We ran HSE06 hybrid DFT on NiMgF5 in P2_1/c, No. 14 and found that its largest unsigned sphere-projected magnetic moment among nickel sites is 0.86 Bohr magnetons.

When AuCuNi in C2/m, No. 12 is calculated with HSE06 hybrid DFT, the largest unsigned sphere-projected magnetic moment among nickel sites is 0.96 Bohr magnetons.

We ran HSE06 hybrid DFT on Cu3(PO4)2 in P-1 and found that its largest unsigned sphere-projected magnetic moment among copper sites is 0.79 Bohr magnetons. In experiments on it, the ordered moment is 0.68 μB (for Cu).

We ran HSE06 hybrid DFT on TiCeNaO4 in P4/nmm, No. 129 and found that its largest unsigned sphere-projected magnetic moment among cerium sites is 0.94 Bohr magnetons.

We ran HSE06 hybrid DFT on KCoPO4·H2O in Pc, No. 7 and found that its largest unsigned sphere-projected magnetic moment among cobalt sites is 2.62 Bohr magnetons.

We ran HSE06 hybrid DFT on SrCr3P4O14 in P2_1/c, No. 14 and found that its largest unsigned sphere-projected magnetic moment among chromium sites is 3.18 Bohr magnetons.

We ran HSE06 hybrid DFT on Ni3OF5 in P2_1, No. 4 and found that its largest unsigned sphere-projected magnetic moment among nickel sites is 1.80 Bohr magnetons and its largest unsigned sphere-projected magnetic moment among oxygen sites is 0.82 Bohr magnetons.

When Rh2LaO6 in P-31m, No. 162 is calculated with HSE06 hybrid DFT, the largest unsigned sphere-projected magnetic moment among rhodium sites is 0.68 Bohr magnetons and the largest unsigned sphere-projected magnetic moment among oxygen sites is 0.20 Bohr magnetons.

We ran HSE06 hybrid DFT on WVO4 in I4_1md, No. 109 and found that its largest unsigned sphere-projected magnetic moment among vanadium sites is 1.57 Bohr magnetons and its largest unsigned sphere-projected magnetic moment among tungsten sites is 0.47 Bohr magnetons.

When CoRaF6 in P-1, No. 2 is calculated with HSE06 hybrid DFT, the largest unsigned sphere-projected magnetic moment among cobalt sites is 0.93 Bohr magnetons.

We ran HSE06 hybrid DFT on Li2CrCO7P in P2_1, No. 4 and found that its largest unsigned sphere-projected magnetic moment among chromium sites is 2.46 Bohr magnetons.

We ran HSE06 hybrid DFT on RhZnLi2F8 in Cmmm, No. 65 and found that its largest unsigned sphere-projected magnetic moment among rhodium sites is 0.61 Bohr magnetons.

When Ti2SbTe2 in R-3m is calculated with HSE06 hybrid DFT, the largest unsigned sphere-projected magnetic moment among titanium sites is 0.53 Bohr magnetons.

When La3Ca2Si3O13 in P6_3/m, No. 176 is calculated with HSE06 hybrid DFT, the largest unsigned sphere-projected magnetic moment among oxygen sites is 0.87 Bohr magnetons.

We ran HSE06 hybrid DFT on Ni5Ca4P5 in Cmcm, No. 63 and found that its largest unsigned sphere-projected magnetic moment among nickel sites is 0.41 Bohr magnetons.

We ran HSE06 hybrid DFT on La3TcO6(BO3) in P63 and found that its largest unsigned sphere-projected magnetic moment among technetium sites is 0.58 Bohr magnetons.